crystal & space group & system & theory & remark & result & lab value \\
\hline
monoclinic ordered InP$_{0.5}$As$_{0.5}$ & #6 & 56% unlike-species pairs, Pm ordering & PBEsol & - & E − E(Pm order, 44% unlike pairs) -1.892 meV atom⁻¹ & - \\
trigonal ordered Ga$_{0.5}$Al$_{0.5}$N & #156 & +2% [0001] uniaxial strain, lateral dimensions fixed & PBEsol & - & electron band mass 0.23 mₑ & - \\
trigonal TaCoCr & #156 & - & MACE-MPA-0 (machine-learned potential) & - & C44 61.27 GPa; VRH Poisson's ratio 0.360; longitudinal wave velocity of the polycrystalline aggregate 4.756 km/s; v$_t$ (polycrystal) 2.226 km/s; Θ$_D$ (elastic) 312.3 K & - \\
rhombohedral BaTiO3 & R3m & -0.5% uniaxial strain along [0001] & vdW-DF-cx & - & cell volume per atom 12.8 Å³/atom & unstrained BaTiO3 (R3m): volume 12.84 Å³/atom (diffraction) \\
rhombohedral Ge$_9$C & #160 & - & PBEsol & - & mass per unit volume 5.352 g cm⁻³; mean nearest-neighbour (NN) spacing 2.313 Å; unit-cell edge length a 3.876 Å; c-axis length 47.62 Å; avg. NN distance at the C site (4 neighbors) 2.222 Å & - \\
SnZrTe4 & - & sheet, +1% biaxial strain in its plane & PBE+rVV10L & - & electron work function 5.34 eV & - \\
PdFePt3Ni3 & P-4m2 & - & PBE & - & total magnetic moment per atom 0.80 μB/atom & - \\
cubic CuAl$_5$Se$_8$ & #216 & - & HSE06 & - & computed band gap 1.63 eV & - \\
orthorhombic titanium orthosilicate & #65 & in the HfSiO$_4$ lattice & PBEsol & - & computed band gap 0.99 eV & - \\
Mn2FeGaO5 & P63/mmc & - & PBE+U & - & cell volume per atom 12.2 Å³/atom & - \\
orthorhombic TiSnS$_4$ & #74 & under +3.6% shear between [010] and [001] & MACE-MPA-0 (machine-learned potential) & - & strain energy 2.465 meV atom⁻¹; τ 0.992 GPa & - \\
rhombohedral aluminium oxide & #148 & biaxial ε$_∥$ = -1.5%, (0001) plane & GW (G0W0@PBE) & - & computed band gap 8.66 eV & unstrained Al2O3 (sapphire, R-3c): band gap 9.0 eV (300 K) \\
rhombohedral cesium monoxide & #166 & under +1.5% shear between [0001] and [1$\bar{1}$00] & PBE & - & electron band mass 0.39 mₑ & - \\
Nb3Sb & Pm-3n & - & r2SCAN & - & cell volume per atom 18.4 Å³/atom & volume 18.24 Å³/atom (diffraction) \\
tetragonal Li$_2$Be$_2$CSe & #99 & in the Li$_2$Be$_2$CTe lattice & PBE+D3(BJ) & - & mean nearest-neighbour (NN) spacing 2.165 Å; avg. NN distance at the Se site (13 neighbors) 2.792 Å & - \\
trigonal Se & P3221 & -2% uniaxial strain along [0001] & PBE+D3(BJ) & - & hole effective mass (harmonic mean over directions) 0.239 mₑ; strain energy 1.948 meV atom⁻¹; axial stress under uniaxial loading (tensile positive) -1.326 GPa & unstrained Se (trigonal, P3121): hole mass 1.4 m_e (density-of-states) \\
trigonal Ga$_5$BAs$_6$ & #156 & biaxial ε$_∥$ = -1.5%, (10$\bar{1}$0) plane & GFN1-xTB (tight binding) & - & strain energy 3.705 meV atom⁻¹; avg. in-plane stress (+ = tension) -1.844 GPa & - \\
tetragonal hafnium silicon selenide & #129 & biaxial ε$_∥$ = +2%, (001) plane & r2SCAN & without LO-TO splitting & top zone-centre optical mode 336 cm-1 & - \\
rhombohedral ordered Ge$_{0.125}$Si$_{0.875}$ & #160 & - & PET-OMAD-S (machine-learned potential) & - & cell volume per atom 20.3 Å³/atom & - \\
hexagonal TiCu & #187 & - & PBEsol & - & unit-cell edge length a 2.655 Å; c-axis length 4.527 Å; mass per unit volume 6.695 g cm⁻³; mean nearest-neighbour (NN) spacing 2.655 Å; minimum distance from Cu to its nearest neighbors 2.655 Å; maximum distance from Cu to its first-shell neighbors 2.734 Å & TiCu (amorphous): density 6.25 g/cm³ \\
CrB-type NdGa & - & under biaxial strain of +2% in the (010) plane, other dimensions fixed & PBE & - & mean nearest-neighbour (NN) spacing 2.955 Å; minimum distance from Ga to its nearest neighbors 2.666 Å; maximum distance from Ga to its first-shell neighbors 2.666 Å & - \\
monoclinic aluminum trichloride & #12 & biaxial ε$_∥$ = -1.2%, (001) plane & PBE+D3(BJ) & - & unit-cell edge length a 5.870 Å; b-axis lattice constant 10.16 Å; c-axis length 6.205 Å; mass per unit volume 2.515 g cm⁻³; mean nearest-neighbour (NN) spacing 2.322 Å; minimum distance from Cl to its nearest neighbors 2.322 Å & AlCl3 (C2/m): a = 5.914, b = 10.234, c = 6.148 Å (diffraction structure refinement, on the paper's own axes); unstrained AlCl3 (C2/m): density 2.44 g/cm³ (given as relative density) \\
tetragonal ordered GaP$_{0.25}$As$_{0.75}$ & #115 & in the Al$_4$PAs$_3$ lattice & PBEsol & doubtful & low-frequency dielectric constant 16.3 & - \\
MoWS$_2$Te$_2$ & - & 2D sheet & PBEsol & doubtful & valence band maximum below the vacuum level 5.87 eV & - \\
orthorhombic Be$_2$ZnF$_6$ & #21 & under biaxial strain of +2.4% in the (001) plane, other dimensions fixed & r2SCAN & - & strain energy 3.305 meV atom⁻¹; avg. in-plane stress (+ = tension) 2.115 GPa & - \\
cubic Na$_2$AuScF$_6$ & #225 & - & PET-MAD-S 1.6 (machine-learned potential) & - & formation energy per atom -2.75 eV atom⁻¹ & - \\
orthorhombic ordered Zr$_{0.25}$Ti$_{0.75}$S$_2$ & #21 & biaxial ε$_∥$ = -0.5%, (001) plane & MACE-MPA-0 (machine-learned potential) & - & cell volume per atom 21.0 Å³/atom & - \\
hexagonal Pt$_4$GeV & #187 & biaxial ε$_∥$ = +1.2%, (0001) plane & AM05 & - & electronic DOS in a window of about ±0.2 eV centered on the Fermi energy 0.935 states/eV per atom; spin polarisation of the electronic states near the Fermi level 23.20 %; largest on-site spin moment 0.821 Bohr magnetons; strain energy 5.404 meV atom⁻¹; avg. in-plane stress (+ = tension) 4.977 GPa & - \\
rhombohedral ordered FeGe$_{0.25}$Si$_{0.75}$ & #146 & - & MACE-MPA-0 (machine-learned potential) & - & Hill shear modulus 117.2 GPa; Hill-averaged Young's modulus 286.6 GPa; C11 331.3 GPa; C12 103.0 GPa; C13 91.36 GPa; C33 318.9 GPa & - \\
cubic dipalladium silicide & #225 & - & BLYP & without LO-TO splitting & top zone-centre optical mode 256 cm-1 & - \\
monoclinic In$_2$AlPAs$_2$ & #8 & under an applied pressure of 1.5 GPa & HSE06@PBE & - & computed lowest direct band-gap energy E$_{dir}$ 1.705 eV & - \\
PtCoO2 & R-3m & -2.25% biaxial strain in the (0001) plane & PET-MAD-S 1.6 (machine-learned potential) & - & strain energy 16.95 meV atom⁻¹; avg. in-plane stress (+ = tension) -12.00 GPa & - \\